First-principles data

Crystal & Space group & Case & lab value & Theory & Remark & Result \\
\hline
BiRhI$_{6}$ & C2, No. 5 & uniaxial strain ∥ [100]: -1.5% & - & r²SCAN+D3(BJ) & - & lowest optical phonon at the zone centre (negative if imaginary) 19.81 cm⁻¹ \\
GeSb$_{4}$Se$_{7}$ & P$\bar{3}$m1, No. 164 & - & - & optPBE-vdW & - & lowest optical phonon at the zone centre (negative if imaginary) 15.38 cm⁻¹ \\
Al$_{2}$B$_{3}$As$_{3}$Sb$_{2}$ & Imm2, No. 44 & at 8 GPa & - & r2SCAN & - & lowest optical phonon at the zone centre (negative if imaginary) 53.22 cm⁻¹ \\
ScPtPdIn & F$\bar{4}$3m, No. 216 & - & - & r2SCAN & - & lowest optical phonon at the zone centre (negative if imaginary) 80.97 cm⁻¹ \\
Ga$_{2}$AlAs$_{3}$ & P3m1, No. 156 & at 1 GPa & - & PBEsol & - & lowest optical phonon at the zone centre (negative if imaginary) 57.06 cm⁻¹; mean lattice thermal conductivity at 300 K 32.96 W/(m K); lattice thermal conductivity across the c axis at 300 K 35.55 W/(m K); mean lattice thermal conductivity at 300 K with a single isotope of each element 33.41 W/(m K) \\
Cs$_{2}$KAgF$_{6}$ & Fm$\bar{3}$m, No. 225 & - & - & PBEsol & doubtful: a missing or small moment may come from starting with too little spin, or none & lowest optical phonon at the zone centre (negative if imaginary) 26.52 cm⁻¹ \\
In$_{2}$Ga$_{2}$PAs$_{3}$ & Pmm2, No. 25 & - & - & r2SCAN & - & lowest optical phonon at the zone centre (negative if imaginary) 53.68 cm⁻¹ \\
Pb2ZnSSe2 & P-3m1 & - & - & r2SCAN & - & lowest optical phonon at the zone centre (negative if imaginary) -38.92 cm⁻¹ \\
GaAl2B2N5 & Imm2 & - & - & HSE06 & - & lowest optical phonon at the zone centre (negative if imaginary) 187.2 cm⁻¹ \\
AlSiTe3 & C2/m & +0.5% biaxial strain in the (001) plane & - & rVV10 & - & lowest optical phonon at the zone centre (negative if imaginary) 59.47 cm⁻¹ \\
In2Ga2AsP3 & R3m & at 2 GPa & - & SevenNet-0 (machine-learned potential) & - & lowest optical phonon at the zone centre (negative if imaginary) 21.26 cm⁻¹ \\
ordered MgS$_{0.4}$Te$_{0.6}$ & I$\bar{4}$m2, No. 119 & - & - & PBEsol & - & lowest optical phonon at the zone centre (negative if imaginary) 38.97 cm⁻¹; mean electronic relative permittivity 5.258; long-wavelength refractive index (mean over directions) 2.293; birefringence (extraordinary less ordinary index) 0.011 \\
1T-VSe2 & P-3m1 & +1.5% shear strain between [1-100] and [11-20] & - & LDA & doubtful & lowest optical phonon at the zone centre (negative if imaginary) 152.7 cm⁻¹ \\
Pt$_{5}$In & P$\bar{6}$2m, No. 189 & - & - & PET-OMat-S (machine-learned potential) & - & lowest optical phonon at the zone centre (negative if imaginary) 44.26 cm⁻¹ \\
Ba$_{4}$SnP & P4/mmm, No. 123 & - & - & PBEsol & - & lowest optical phonon at the zone centre (negative if imaginary) 35.84 cm⁻¹ \\
Lu$_{5}$YO$_{9}$ & P31m, No. 157 & - & - & SevenNet-0 (machine-learned potential) & - & lowest optical phonon at the zone centre (negative if imaginary) 67.93 cm⁻¹ \\
MnCo2Al & Fm-3m & +1.6% biaxial strain in the (001) plane, other dimensions held & - & HSE06 & doubtful & lowest optical phonon at the zone centre (negative if imaginary) 172.8 cm⁻¹ \\
cubic cadmium selenide & F$\bar{4}$3m, No. 216 & [110] axis strained by +3%, remaining dimensions unchanged & - & LDA & - & lowest optical phonon at the zone centre (negative if imaginary) 166.6 cm⁻¹ \\
half-Heusler ZrIrSb & - & - & thermal conductivity 9.3 W/(m K) (polycrystal, 97% dense, 300 K, laser flash) & r2SCAN & - & lowest optical phonon at the zone centre (negative if imaginary) 169.3 cm⁻¹; mean lattice thermal conductivity at 300 K 19.29 W/(m K); mean lattice thermal conductivity at 300 K with a single isotope of each element 19.94 W/(m K) \\
HfTi$_{2}$N$_{2}$ & Immm, No. 71 & at 10 GPa & - & PBEsol & - & lowest optical phonon at the zone centre (negative if imaginary) 165.7 cm⁻¹ \\
Ge3Si3C2 & Pmm2 & - & - & HSE06 & - & lowest optical phonon at the zone centre (negative if imaginary) 93.98 cm⁻¹ \\
TiN & P-6m2 & on the lattice of MoN & - & r2SCAN & - & lowest optical phonon at the zone centre (negative if imaginary) 377.4 cm⁻¹ \\
SnMoS2Se2 & P-6m2 & - & - & rVV10 & - & lowest optical phonon at the zone centre (negative if imaginary) -40.62 cm⁻¹ \\
MgCd$_{3}$SeTe$_{3}$ & P3m1, No. 156 & uniaxial strain ∥ [11$\bar{2}$0]: +0.75% & - & r2SCAN & - & lowest optical phonon at the zone centre (negative if imaginary) 24.82 cm⁻¹ \\